DFT results

GeSb2SeTe3 in R3m, rhombohedral
functional: rev-vdW-DF2
formation energy per atom: -0.1 eV atom⁻¹

AlInP6O18 in P1, triclinic
functional: MACE-MPA-0 (machine-learned potential)
volume: 13 Å^3/atom

Al2SiO5 in Cmcm, (001) surface, 9.1 Å film
functional: DFT-PBE
ionization energy: 8.0 eV

ε-TaN in P-62m, hexagonal
functional: DFT-PBE
lattice parameter a: 5.231 Å
c-axis length: 2.924 Å
experiment: a = 5.185, c = 2.908 Å (ε, hexagonal, powder, Debye-Scherrer X-ray diffraction)

NbWO4 in Cm, sheet, 2 layers
functional: DFT (LDA)
WF: 7.5 eV

Cd6TeSSe4 in Cm
functional: DFT (r2SCAN)
average distance from S to its 4 nearest neighbors: 2.574 Å
average distance from Te to its 4 nearest neighbors: 2.803 Å

BN in P-6m2, hexagonal
functional: rev-vdW-DF2
formation energy per atom: -1.4 eV atom⁻¹
experiment: BN (phase not stated): formation enthalpy -252.4 kJ/mol (298 K)

Heusler Ru2FeSn
functional: DFT-PBEsol
formation energy per atom: 0.0 eV atom⁻¹

Ag2HgSiTe4 in I-42m, tetragonal
functional: rev-vdW-DF2
remark: doubtful: it includes the strain energy of another functional's geometry
formation energy per atom: 0.0 eV atom⁻¹

LiVF4 (lithium vanadium fluoride) in I41/a, tetragonal, (110) surface, 6.9 Å film
functional: DFT-PBE
remark: doubtful: it includes the strain energy of another functional's geometry
surface formation energy: 0.3 J m-2

K3NaTeSeO6 in P3, trigonal
functional: r2SCAN+D3(BJ)
volume: 17 Å^3/atom

NaLiO4 (sodium lithium oxide) in P2/m, monoclinic, (110) surface, 7.6 Å film
functional: DFT-PBEsol
surface formation energy: 0.2 J m-2

TaNbN2 (tantalum niobium nitride) in Pc, monoclinic
functional: DFT (r2SCAN)
computed bandgap energy: 0.6 eV

diamond cubic Si, (110) surface, 9.6 Å film, hydrogen-capped
functional: hybrid DFT (HSE06)
computed lowest direct band-gap energy E_dir: 1.719 eV
experiment: bulk Si (Fd-3m): smallest direct gap 3.4 eV (298 K, at Γ)

Bi2Sb2SeTe5 in Pm, monoclinic, atomically thin sheet, 2 layers
functional: PBE+D3(BJ)
remark: doubtful
ionization energy: 5.1 eV

Ga2AlAs3 (gallium aluminum arsenide) in P2, monoclinic, antimony atom occupying an arsenic lattice site (Sb_As) (next to 2 Al and 2 Ga), 1 in 12
functional: HSE06@PBE
computed max. energy gap near EF: 1.101 eV
computed E_gap (HOMO-LUMO): 1.101 eV

Ba2SrCdGe4Si in Cm, monoclinic
functional: PET-MAD-S 1.6 (machine-learned potential)
G_Hill: 24.78 GPa
Young's modulus E in the Hill approximation: 62.45 GPa
highest Gamma-point phonon wavenumber of the calculated cell: 276.1 cm-1
mixing enthalpy with respect to Cm Sr3CdGe4Si and Cm Ba3CdGe4Si: 4.480 meV atom⁻¹

Ba2ZnCdO2Se2 in Pm, monoclinic
functional: DFT (LDA)
remark: doubtful: it includes the strain energy of another functional's geometry
formation energy per atom: -1.7 eV atom⁻¹

Sm-Cd compound SmCd in Pm-3m, cubic
functional: WC
magnetic moment per atom: 3.0 μB/atom
experiment: saturation moment per atom 0.025 μB (polycrystal, 77 K, magnetization)

NbWMo2 in Cmm2, neutral Mo vacancy (8-fold site), 36-atom cell, from the pure elements
functional: MACE-MPA-0 (machine-learned potential)
formation energy: 3.4 eV

NaMgBO3 in C2/c, neutral Na vacancy, 36-atom cell
functional: SCAN
remark: doubtful: the moment doesn't fit the electron count, so bands are partly filled on this k-mesh
total spin magnetic moment of the cell: 0.778 μ_B
maximum local spin moment: 0.072 μ_B

β-Si3N4, oxygen atom occupying a nitrogen lattice site (O_N) (site 2 of 2), 1 in 16
functional: DFT-PBEsol
substitution energy: 1.0 eV

WMoSi4, (100) film, about 8 Å thick ({001} on the underlying tetragonal axes), with Ge for the outermost Si
functional: SCAN
DOS within ~0.2 eV of EF: 0.424 states/eV per atom

CsCl-type KCl, (110) surface, 16.3 Å film
functional: DFT-PBEsol
ionization energy: 5.6 eV
experiment: KCl (Fm-3m): ionisation energy 8.72 eV (photoelectric threshold)

Ti-Cu-Al compound Ti2CuAl in Pmmm, orthorhombic, neutral antisite copper on the aluminum sublattice (Cu_Al), 32-atom cell
functional: DFT-PBE
DOS within ~0.4 eV of EF: 1.033 states/eV per atom

β-LiPb in Pm-3m
functional: PBE+D3
DOS within ~0.2 eV of EF: 0.342 states/eV per atom
mean Fermi speed: 14.00 10⁵ m/s

BaPbTiSnO6 in Imm2
functional: MACE-MPA-0 (machine-learned potential)
elastic Debye temperature θD: 303.6 K

bcc Mo
functional: WC
DOS within ~0.4 eV of EF: 0.663 states/eV per atom

TaTi2Se6 (tantalum titanium selenide), phosphorus atom occupying a selenium lattice site (P_Se) (next to 3 Ti) in a sheet, 16.7% P
functional: DFT (r2SCAN)
remark: doubtful
WF: 5.5 eV

rock-salt LaAs in Fm-3m, cubic, (110) surface, 19.7 Å film
functional: DFT-PBE
average nearest-neighbor distance: 3.037 Å
vertical distance between the film's topmost and bottommost nuclei: 17.41 Å
shortest interatomic distance: 2.947 Å

YGe3 in Cmcm, (001) surface, 5.8 Å film
functional: DFT (r2SCAN)
WF: 4.1 eV

TaMoS2Te2 in P-6m2, hexagonal, niobium atom occupying a tantalum lattice site (Nb_Ta), 1 in 4
functional: PBE+D3(BJ)
lattice parameter a: 3.284 Å
c-axis length: 13.26 Å
avg. dopant–NN distance (6 neighbors): 2.800 Å
relative change in mean atomic volume: 0.165 %